First-principles data

Calculations on Mg1 Pd2 Pt1 (P4/mmm) (+2% biaxial strain in the (001) plane, other dimensions held) with LAK yield a density of states within about 0.2 eV of the Fermi energy of 0.908 states/eV per atom and a ⟨vF⟩ of 3.785 10⁵ m/s.
Calculations on Ag1 In1 Sn1 (Ima2) with r²SCAN yield a V/N of 22.9 Å^3/atom.
Calculations on Mo1 Pt1 W2 (P4/mmm) with r²SCAN yield a heat of formation of -0.01 eV atom⁻¹.
Calculations on Y2AsTe (R3m) with SevenNet-0 (machine-learned potential) yield a V/N of 27.4 Å^3/atom.
Calculations on wurtzite BeO (P63mc) (-1.5% uniaxial strain along [0001]) with PET-OMAD-S (machine-learned potential) yield a V/N of 6.8 Å^3/atom. In experiments on unstrained BeO (P63mc), the volume is 6.90 Å³/atom (diffraction).
With MGGAC, we obtain for AuCu2SbS4 (I-42m) (-2% uniaxial strain along [001]) a density of states within about 0.2 eV of the Fermi energy of 0.032 states/eV per atom.
With SOGGA, we obtain for Mo1 Ta10 V1 (I4/mmm) a density of states within about 0.4 eV of the Fermi energy of 1.249 states/eV per atom and a ΔH_mix relative to Ta5V (P4/mmm) and Ta5Mo (P4/mmm) of 0.007 meV atom⁻¹.
Calculations on ordered BaGa2Te0.5Se3.5 (Pm) with GGA-PBEsol yield a compression modulus of 29 GPa.
Calculations on NbS2Br2 (P-1) with HSE06+D3(BJ) yield a computed minimum vertical band gap of 2.457 eV.
Calculations on C1 Hf2 N3 Nb2 (Cmmm) with GGA-PBEsol yield a density of states within about 0.2 eV of the Fermi energy of 0.344 states/eV per atom, a Voigt–Reuss–Hill shear modulus of 168.0 GPa, a VRH-averaged elastic modulus E of 421.7 GPa, a Poisson's ratio (Hill) of 0.255, a speed of sound (longitudinal, polycrystalline) of 6.786 km s⁻¹ and a speed of sound (shear waves, polycrystal) of 3.890 km s⁻¹.
Calculations on Ir5 Ta1 (Cmmm) with mBEEF yield a computed E_gap of 0.00 eV.
With HSE, we obtain for C3 Si2 Zr1 (Imm2) (-1.2% biaxial strain in the (100) plane) a V/N of 11.8 Å^3/atom.
With PET-OMat-S (machine-learned potential), we obtain for C1 Si1 (Imm2) (+0.8% biaxial strain in the (100) plane) a strain energy per atom of 2.104 meV atom⁻¹ and a mean in-plane normal stress in the tension-positive convention of 3.869 GPa.
With r²SCAN, we obtain for m-LaNbO4 (+2.4% biaxial strain in the (001) plane, other dimensions held) a min. optical phonon freq. at Γ (imag. as negative) of 91.97 cm-1, an average electronic part of the relative permittivity of 4.271 and a direction-averaged n(0) of 2.067. Experimentally, unstrained LaNbO4 (fergusonite, C2/c) has a refractive index of 2.187 (single crystal, greatest principal value).
Calculations on Ag1 O2 Pd1 (Pmmm) with r²SCAN (remark: doubtful: two programs disagree under PBEsol) yield a mean distance d_avg of the 4 nearest atoms from the Pd site of 2.009 angstrom.
Calculations on MgIn2Se4 (P-42m) with r²SCAN yield a heat of formation of -0.92 eV atom⁻¹.
With HSE06+D3(BJ), we obtain for ordered Hf0.5Ti0.5SeTe (P2/m) (remark: without LO-TO splitting) a highest-frequency Γ mode without LO–TO splitting of 275 cm-1.
With AM05, we obtain for LaYInZn (F-43m) a density of states within about 0.2 eV of the Fermi energy of 0.873 states/eV per atom and a ⟨vF⟩ of 2.629 10⁵ m/s.
With DD-r²SCANH, we obtain for Cl1 F3 Pt2 Te2 (P1) a computed E_gap of 2.38 eV.
With r²SCAN50, we obtain for hexagonal perovskite Ba5Ta4O15 (-1.6% uniaxial strain along [1-100]) a computed E_gap of 7.95 eV. Measurements on Ba5Ta4O15 (P-3m1) find a band gap of 4.06 eV (undoped).
Calculations on Mg1 Ru1 Sc2 (P4/mmm) (on the lattice of MgSc2Zr) with SCAN yield a density of states within about 0.2 eV of the Fermi energy of 0.481 states/eV per atom and a ⟨vF⟩ of 4.921 10⁵ m/s.
With SevenNet-0 (machine-learned potential), we obtain for Be1 Cd3 Se2 Te2 (C2) a heat of formation of -0.54 eV atom⁻¹.
Calculations on LiHf2Ti (P4/mmm) with GGA-PBEsol yield a heat of formation of 0.15 eV atom⁻¹.
Calculations on Pt1 W1 (Pmma) with r²SCAN yield a heat of formation of -0.24 eV atom⁻¹.
With r²SCAN, we obtain for Zn3V2O8 (P-1) (at 5 GPa) a lattice constant a of 5.147 angstrom, a lattice constant b of 5.144 angstrom, a unit cell dimension c of 6.601 angstrom, a mass per unit volume of 4.740 g/cm³, a mean nearest-neighbour distance of 1.760 angstrom and a shortest V–neighbor distance in the first coordination shell of 1.669 angstrom. Measurements on Zn3V2O8 (Cmce) at ambient pressure find a density of 5000 kg/m³.
Calculations on S1 Se1 Sr1 (Cmcm) with r²SCAN+D3(BJ) yield a hole conductivity effective mass (directional harmonic mean) of 0.623 m_0.
Calculations on Fr2 I6 In1 Sc1 (Fm-3m) with r²SCAN+D3(BJ)-ATM (remark: doubtful) yield a me* of 2.17 m_0.
Calculations on Al4 Cu2 Fe1 (I4/mmm) with PBEsol+SOC yield a density of states within about 0.2 eV of the Fermi energy of 0.475 states/eV per atom.
Calculations on In2 S1 Se2 (I41md) with GGA-PBEsol yield a min. optical phonon freq. at Γ (imag. as negative) of 35.10 cm-1, an average electronic part of the relative permittivity of 5.468 and a direction-averaged n(0) of 2.338.
Calculations on Cu1 Se6 Y3 (P-1) with MGGAC (remark: doubtful: the gap is so narrow that the bands may be crossed or inverted) yield a computed E_gap of 0.11 eV.
Calculations on AgCuZnSiTeSe3 (P1) with PET-OMat-S (machine-learned potential) yield a Voigt–Reuss–Hill shear modulus of 20.56 GPa, a VRH-averaged elastic modulus E of 54.52 GPa, a highest Γ-point phonon frequency of the simulation cell of 356.5 cm-1, a ΔH_mix relative to AgCuZnSiSe4 (I-4) and AgCuZnSiTe4 (I-4) of 10.09 meV atom⁻¹, a Poisson's ratio (Hill) of 0.326 and a speed of sound (longitudinal, polycrystalline) of 3.877 km s⁻¹.
With MS2, we obtain for Ca3W2N6 (I4/mmm) (-3.6% biaxial strain in the (001) plane) a computed E_gap of 0.00 eV.